Simulation summary

| formula | space group | case | theory | remark | result | expt. |
|---|---|---|---|---|---|---|
| monoclinic WMo2S6 | Cm | ε_biax = -1.5% in the (001) plane | PBE+D3(BJ) | doubtful | CBM effective mass 0.54 m₀ | - |
| monoclinic Ga3AlN4 | Pm | - | r²SCAN | - | CBM effective mass 0.22 m₀ | - |
| orthorhombic MgCdSeTe | Pmm2 | - | PBEsol | - | CBM effective mass 0.12 m₀ | - |
| wurtzite ZnS | P63mc | - | PET-OMat-S (machine-learned potential) | - | C44 30.06 GPa | C44 28.6 GPa |